Q: What does r2SCAN give for CsGa3 [I-4m2]?
A: The net magnetization is 0.00 μB/atom.

Task: estimate the an independent-particle absorption spectrum (r²SCAN, shifted to HSE06's gap) result for B$_3$LiS$_6$Sr [Cc, no. 9].
Answer: birefringence Δn at 589 nm 0.421, n at 589 nm 2.16 and calculated absorption onset relative to the band gap 0.11 eV

Task: estimate the r²SCAN+rVV10 result for B$_2$KO$_6$P [Pna2$_1$, no. 33].
Answer: wavenumber of the lowest optical phonon at the Γ point 33 cm⁻¹ and maximum phonon frequency ω$_{max}$ at Γ (with NAC) 1496 cm⁻¹

Task: estimate the r2SCAN result for BaCd$_2$Pt$_2$ [I4/mmm, no. 139].
Answer: cell volume per atom 23.8 Å^3/atom

Task: estimate the a learned potential, quasi-harmonic to first order, on a structure that the potential relaxed and DFT didn't result for B$_4$SrTc [Pbam, no. 55].
Answer: direction-averaged linear CTE at 300 K (MLIP) 6.1 ppm/K, mean α$_L$ (ML potential, 300–1000 K) 7.8 ppm/K, MLIP-predicted mode-averaged Gruneisen parameter at T = 300 K 1.28, α$_V$ K$_T$ (300 K, ML potential) 3.22 MPa/K, MLIP-predicted coefficient of thermal expansion α$_a$ at 300 K 5.9 ppm/K and linear thermal expansion coefficient along the b axis at 300 K from a machine-learned potential 6.3 ppm/K

Q: What does r²SCAN+rVV10 give for BaPtBr6 [F-43m]?
A: The ΔE$_f$ is -1.15 eV atom⁻¹.

Task: estimate the r2SCAN result for stannite-type CuInMn$_2$Se$_4$.
Answer: calculated density 5.08 g/cc, energy relative to competing phases 5 meV atom⁻¹ and atomisation energy per atom 3.60 eV atom⁻¹

Q: What does r2SCAN give for CuGa$_5$Se$_8$ [P$\bar{4}$, no. 81]?
A: The ΔE$_f$ is -0.66 eV atom⁻¹.

Task: estimate the PET-MAD, harmonic (on a structure that the potential relaxed and DFT didn't) result for As$_2$Ba$_3$HRb [Imm2, no. 44] (element: Ba).
Answer: MLIP-predicted lowest ω$_{opt}$(Γ) (< 0 if imaginary) 32 cm⁻¹, ω$_{max}$(Γ) (MLIP, no LO-TO splitting) 979 cm⁻¹, minimum phonon frequency over cell-doubling q-points with a machine-learned interatomic potential (negative values denote imaginary frequencies) 17 cm⁻¹, most negative phonon frequency (MLIP, 0 if no imaginary modes) 0 cm⁻¹, highest phonon frequency from a machine-learned interatomic potential 1048 cm⁻¹ and ⟨ω$_{ph}$⟩ (ML potential) 189 cm⁻¹

Q: What does the Bethe-Salpeter equation (on r²SCAN's bands) give for F$_4$SnSr [P4/nmm, no. 129]?
A: The lowest singlet exciton binding energy from the Bethe–Salpeter equation is 0.976 eV, the energy separation from S$_1$ to the first bright excitonic state is 0.000 meV, the offset above S$_1$ of the lowest singlet exciton that is not optically dark is 0.000 meV, the total oscillator strength of the lowest bright exciton is 7.54 per nm³, the oscillator strength f of the lowest-energy bright exciton, maximized over light polarization is 11.3 per nm³ and the exciton singlet–triplet splitting is 611.9 meV.

Q: What does r²SCAN+rVV10 give for ClGa [Cmcm, no. 63]?
A: The wavenumber of the lowest optical phonon at the Γ point is -12 cm⁻¹ and the maximum phonon frequency ω$_{max}$ at Γ (with NAC) is 237 cm⁻¹.

Q: What does HSE06 give for NaNbSe$_2$ [P6$_3$/mmc, no. 194]?
A: The calculated minimum direct band gap is 1.60 eV, the calculated density is 5.64 g/cc and the energy relative to competing phases is -32 meV atom⁻¹.

Q: What does r2SCAN give for Al$_2$MgMo [I4/mmm, no. 139]?
A: The ΔE$_f$ is -0.20 eV atom⁻¹.

Task: estimate the r²SCAN, averaged at 300 K result for Li$_4$NaO$_6$Re [C2, no. 5].
Answer: mean hole effective mass m$_h$* 4.45 m_0

Q: What does r2SCAN give for CsCl-type CaTl [Pm-3m]?
A: The cell volume per atom is 28.7 Å^3/atom.
In the lab, CaTl (Pm-3m) shows a volume of 28.47 Å³/atom (diffraction).

Task: estimate the r2SCAN result for Ca$_2$GeLaN [P4/mmm, no. 123].
Answer: cell volume per atom 23.1 Å^3/atom